First-principles data

CuPt-ordered In0.5Al0.5P, +1.5% uniaxial strain along [11-20] | PBE | mean atomic volume: 23.7 A^3/atom
In4N2PSb (Cm), -1% biaxial strain in the (001) plane | r2SCAN | mean atomic volume: 22.0 A^3/atom
InGa3AlN5 (Imm2) | SevenNet-0 (machine-learned potential) | mean atomic volume: 12.3 A^3/atom
LiNbSO (Pmm2), -2.4% uniaxial strain along [100] | PBE | mean atomic volume: 15.2 A^3/atom
NiCo3Si8 (Cmmm) | PBE | mean atomic volume: 12.9 A^3/atom
TiSi (Fm-3m) | LDA | mean atomic volume: 15.5 A^3/atom
Ga4Al2P5As (Pmm2), -0.5% uniaxial strain along [010] | PBEsol | mean atomic volume: 20.6 A^3/atom
1T-ZrSe2 (P-3m1) | rev-vdW-DF2 | mean atomic volume: 25.1 A^3/atom
ZnSnO2 (P4mm) | LDA | mean atomic volume: 15.8 A^3/atom
phase III nitrate of potash, +1% uniaxial strain along [1-100] | PBE | mean atomic volume: 16.6 A^3/atom; vs lab value: unstrained KNO3 (R3m): volume 15.53 Å³/atom (298 K, diffraction)
Sc5Al2N7 (R-3m), -2% uniaxial strain along [0001] | PBE | mean atomic volume: 10.5 A^3/atom
Sn2LaNbO6 (C2/m) | AM05 | mean atomic volume: 15.6 A^3/atom
CSi5 (P3m1) | LDA | mean atomic volume: 16.1 A^3/atom
ordered Al0.25In0.75P (P-43m) | MS2 | mean atomic volume: 24.2 A^3/atom
TiNb3Li4 (Im-3m) | MACE-MPA-0 (machine-learned potential) | mean atomic volume: 14.9 A^3/atom
IrNi3Si4 (Cc) | GFN1-xTB (tight binding) | mean atomic volume: 14.2 A^3/atom